Computed values

r²SCAN+rVV10 predicts that orthorhombic Rb<sub>2</sub>TeS<sub>2</sub> (221) (Cmc2<sub>1</sub>) has a surface energy of 0.34 J/m². r²SCAN+U gives monoclinic Ti<sub>4</sub>GeV<sub>2</sub>O<sub>15</sub> (C2/c) a density of 4.47 g/cm³ and an energy above competing phases of 39 meV/atom. r²SCAN gives monoclinic SiO<sub>2</sub> (silica) (Cc) (remark: without LO-TO splitting) a highest zone-center phonon frequency of 1251 cm⁻¹. When SiO2 (rutile (stishovite), P42/mnm) is measured, the highest zone-centre phonon is 967 cm⁻¹ (Raman scattering). r²SCAN gives hexagonal PdFeP (P-62m) a largest atomic moment of 3.02 μB, a magnetisation of 0.29 T, a size of the spin polarisation at Fermi level of 29 % and a lead of parallel spins over the best other order of -111.2 meV per magnetic atom. r²SCAN predicts that rhombohedral Bi<sub>2</sub>Sc<sub>2</sub>ThLaSb<sub>2</sub> (R-3m) has a bulk modulus of 65 GPa. r²SCAN+rVV10 gives BeAlAsSe (Pmn21) a net magnetic moment of 0.00 μB per atom. r²SCAN predicts that NdMn2Ge2 (I4/mmm) has a formation energy of -0.62 eV per atom. r²SCAN predicts that tetragonal PbNb<sub>6</sub>TaZr<sub>2</sub> (P4/nmm) has a calculated band gap of 0.00 eV. DD-RSH-CAM with spin-orbit coupling predicts that orthorhombic In<sub>11</sub>YN<sub>12</sub> (Cmc2<sub>1</sub>) has a calculated band gap of 1.04 eV. a learned potential, on a structure that the potential relaxed and DFT didn't predicts that cubic Lu<sub>4</sub>C<sub>3</sub> (I-43d) has a volume by a learned potential, on a structure that it relaxed and DFT didn't of 15.59 Å³ per atom, a formation energy by a learned potential, on a structure that it relaxed and DFT didn't of -0.537 eV per atom and an energy above rivals by a learned potential, on a structure that it relaxed and DFT didn't of -27 meV per atom. r²SCAN+U gives trigonal Cr<sub>2</sub>Ni<sub>2</sub>Ge<sub>2</sub>O<sub>9</sub> (P-3c1) a bulk modulus of 216 GPa. r²SCAN predicts that monoclinic TaSn<sub>2</sub>Pb<sub>4</sub>AsO<sub>13</sub> (Pc) has a volume of 13.7 Å³ per atom.